DFT results

At the MS2 level, ordered PbSi1.5Ge2.5 [R3m] (remark: doubtful: it includes the strain energy of another functional's geometry) shows a ΔEf of 0.25 eV atom⁻¹.

At the PBEsol level, Mg2Ir2Al [Immm] shows a V/N of 16.7 Å^3/atom.

According to PET-MAD-S 1.6 (machine-learned potential), Ba3SrSSe3 [Pmmm] has a V/N of 34.2 Å^3/atom.

At the r2SCAN+D3(BJ) level, Ag2CdHfSe2Te2 [Fmm2] shows a ΔEf of -0.53 eV atom⁻¹.

According to SevenNet-l3i5 (machine-learned potential), Pt2NiSi6 [P-3m1] has a V/N of 15.2 Å^3/atom.

At the HSE06 level, Li7TaO6 [R3] (ε_[0001] = +2.4%, uniaxial) shows a calculated energy gap of 6.08 eV.

At the HSE12s level, Cd5AuAg2 [Immm] shows an average DOS within approximately ±0.4 eV of the Fermi level of 0.234 states/eV per atom.

At the PBEsol level, ScPt5Si [P4/mmm] shows a V/N of 15.4 Å^3/atom.

At the HSE12s level, CaScSeS [R3m] shows a lowest q = 0 optical phonon frequency ν_opt (minus sign if imaginary) of 175.4 cm^-1.

At the HSE06 level, B1 cadmium monosulfide (+1% (110) biaxial strain, out-of-plane dimension fixed) shows a mean NN distance of 2.740 Å, a shortest center-to-vertex distance in the S coordination polyhedron of 2.740 Å and a maximum first-shell S–neighbour separation r_max of 2.754 Å.

According to PET-OMAD-S (machine-learned potential), In2Al2AsP3 [P-4m2] has a modulus of rigidity (Hill average) of 34.17 GPa, a Young's modulus E in the Hill approximation of 88.15 GPa, a c11 of 124.0 GPa, a c12 of 31.75 GPa, a c13 of 54.50 GPa and a c33 of 99.81 GPa.

According to PET-OMat-S (machine-learned potential), AgNiSn [P4_2/mmc] has a ΔEf of -0.05 eV atom⁻¹.

At the r²SCAN level, Rb2Na2SeTe [P4mm] shows a theoretical density of 3.430 g/cm3, a mean NN distance of 3.202 Å, a unit-cell parameter a of 5.014 Å, a unit-cell parameter c of 8.154 Å and a mean distance d_avg of the 9 nearest atoms from the Rb site of 3.738 Å.

According to HSE06, Zn2AlGa3O8 [R-3m] (remark: doubtful: it includes the strain energy of another functional's geometry) has a mixing enthalpy with respect to Fd-3m ZnGa2O4 and Fd-3m ZnAl2O4 of 5.683 meV/atom.

According to r²SCAN, Cd2Si2PAs3 [C2] has a harmonic mean of the directional hole effective masses of 0.195 m₀.

According to optB88-vdW, CrRu2In [R-3m] (remark: not the ground state) has an average DOS within approximately ±0.4 eV of the Fermi level of 1.057 states/eV per atom and a largest on-site spin moment of 1.636 μ_B.

At the r2SCAN+SOC level, V2MoSi [Ama2] shows a ΔEf of -0.52 eV atom⁻¹.

At the PBEsol level, Y3ScCu4Si4 [C2/m] shows a V/N of 17.4 Å^3/atom.

According to SCAN, YScPd2 [Fm-3m] has a ΔEf of -0.97 eV atom⁻¹.

According to r²SCAN, ordered In0.25Al0.75P [Amm2] (at a pressure of 1.5 GPa) has a V/N of 21.3 Å^3/atom.

According to r2SCAN+rVV10, Sc2ZnSi2 [P4/mbm] has a ΔEf of -0.72 eV atom⁻¹.

According to optB88-vdW, Li2TlAsI6 [R-3] (ε_[0001] = +2%, uniaxial) has an elastic strain energy of 0.516 meV/atom and a uniaxial stress (tension positive) of 0.219 GPa.

According to PBEsol, V3WGa2C2 [P3m1] has a lowest q = 0 optical phonon frequency ν_opt (minus sign if imaginary) of 86.01 cm^-1, a 300 K lattice-scattering resistivity in the basal plane of 14.13 μΩ cm, an e-ph resistivity at 300 K (I ∥ c) of 72.24 μΩ cm, a dimensionless electron–phonon coupling λel-ph of 0.297 and a mean free path le of conduction electrons at 300 K of 6.775 nm.

At the PET-OMat-S (machine-learned potential) level, Ba3V2O8 [R-3m] shows a V/N of 16.7 Å^3/atom. In the lab, it shows a volume of 15.88 Å³/atom (diffraction).